Q: What does PBEsol+D3(BJ) give for PI3 (R-3)?
A: The computed bandgap energy is 1.90 eV.

Q: What does GGA-PBEsol give for Mg3ZnSe4 (#215)?
A: The computed bandgap energy is 2.08 eV.

Q: What does GGA-PBE give for MgZnTe2 (#115) (+2% (001) biaxial strain)?
A: The computed bandgap energy is 1.35 eV.

Q: What does PBE+D3 give for gamma-Si3N4?
A: The computed bandgap energy is 3.42 eV.
In the lab, it shows a band gap of 5.05 eV.